{"formula": "Sr2SnS4", "sg": "Ama2", "xc": "r2SCAN+rVV10", "bulk modulus B [GPa]": 38}
{"formula": "thiourea (CH4N2S)", "sg": "Pnma", "xc": "r2SCAN+rVV10", "bulk modulus B [GPa]": 12, "measured": "bulk modulus = 7.68 GPa (at 273 K, from ultrasonic elastic constants, on a single crystal)"}
{"formula": "Y2Au4Zn5", "sg": "Fmmm", "xc": "r2SCAN meta-GGA", "bulk modulus B [GPa]": 108}
{"formula": "Sc2ZrAuN", "sg": "P4/mmm", "xc": "r2SCAN meta-GGA", "bulk modulus B [GPa]": 146}
{"formula": "KPO3NH3", "sg": "P21/c", "xc": "r2SCAN meta-GGA", "bulk modulus B [GPa]": 33}
{"formula": "AgSe2O5", "sg": "C2/c", "xc": "r2SCAN+rVV10", "bulk modulus B [GPa]": 27}
{"formula": "Y2AlGe2", "sg": "P4/mbm", "xc": "r2SCAN meta-GGA", "bulk modulus B [GPa]": 82}
{"formula": "CaNi2Al8", "sg": "Pbam", "xc": "r2SCAN meta-GGA", "bulk modulus B [GPa]": 99}